Simulation summary

CdCl2-type CoCl2 (R-3m)
functional: B3LYP
calculated Eg: 3.95 eV
measured: optical gap 3.35 eV (single crystal, charge-transfer absorption edge)

orthorhombic beta-LiAlO2
functional: r2SCAN0
calculated Eg: 8.01 eV

Bi2O3 (P-3m1)
functional: HSE06@PBE
calculated Eg: 2.06 eV
measured: Bi2O3 (phase not stated): band gap 2.8 eV (n-type)

MgSnO2 (Pmm2), Pmm2 order with 67% unlike pairs
functional: r2SCAN0
calculated Eg: 2.84 eV